Calculated properties

Within MACE-MPA-0 (machine-learned potential), C2Si2SnTi [Imm2] (remark: without LO-TO splitting) is found to have a top optical phonon of 654 cm-1.
Within MACE-MPA-0 (machine-learned potential), ordered Ba0.5Ca0.5NbO3 [P4mm] (remark: without LO-TO splitting) is found to have a top optical phonon of 581 cm-1.
A sheet of GeSb2Te4 was studied in GGA-PBEsol (remark: without LO-TO splitting), where its top optical phonon equals 194 cm-1.
InSbPAs [Pmm2] was studied in PET-MAD-S 1.6 (machine-learned potential) (remark: without LO-TO splitting), where its top optical phonon equals 255 cm-1.
MgZnO2 [P3m1] was studied in r²SCAN (remark: without LO-TO splitting), where its top optical phonon equals 541 cm-1.
ordered Sn0.125Si0.875 [Amm2] was studied in CHGNet 0.3.0 (machine-learned potential) (remark: without LO-TO splitting), where its top optical phonon equals 373 cm-1.
Within GGA-PBEsol, ordered Si0.5Sn0.5 [Pmma] (remark: without LO-TO splitting) is found to have a top optical phonon of 409 cm-1.
indium orthotantalate (InTaO4) [P2/c] (same cell size and shape as GdTaO4) was studied in GGA-PBE (remark: without LO-TO splitting), where its top optical phonon equals 749 cm-1. Experimentally, unstrained InTaO4 (P2/c) has a highest zone-centre phonon of 829 cm⁻¹ (powder, Raman scattering).
Within GFN1-xTB (tight binding), Ga4N3Sb [Amm2] (remark: without LO-TO splitting) is found to have a top optical phonon of 435 cm-1.
barium ferroniobate (Ba2FeNbO6) [Pmm2] was studied in PET-OMat-S (machine-learned potential) (remark: without LO-TO splitting), where its top optical phonon equals 662 cm-1.
Within GGA-PBEsol, MoNiSi [F-43m] (remark: without LO-TO splitting) is found to have a top optical phonon of 298 cm-1.
ordered Sn0.2Si0.8C [Imm2] ((001)-plane biaxial strain: +1%, cell clamped out of plane) was studied in GGA-PBEsol (remark: without LO-TO splitting), where its top optical phonon equals 840 cm-1.
ordered Ga0.5Al0.5Sb [R3m] (uniaxially strained by -2.25% along [0001], zero transverse strain) was studied in DFT-LDA (remark: without LO-TO splitting), where its top optical phonon equals 337 cm-1.
Within MACE-MPA-0+D3(BJ) (machine-learned potential), CdZnSSe [P3m1] (at 2 GPa) (remark: without LO-TO splitting) is found to have a top optical phonon of 287 cm-1.
Within GGA-PBEsol, AuMn [Pm-3m] (remark: not the ground state; without LO-TO splitting) is found to have a top optical phonon of 179 cm-1.
Within PBE+D3(BJ), Pd3P2S8 [P-3m1] (-1.5% biaxial strain in the (0001) plane, other dimensions held) (remark: without LO-TO splitting) is found to have a top optical phonon of 701 cm-1. In the lab, unstrained Pd3P2S8 (P-3m1) shows a highest zone-centre phonon of 720 cm⁻¹ (Raman).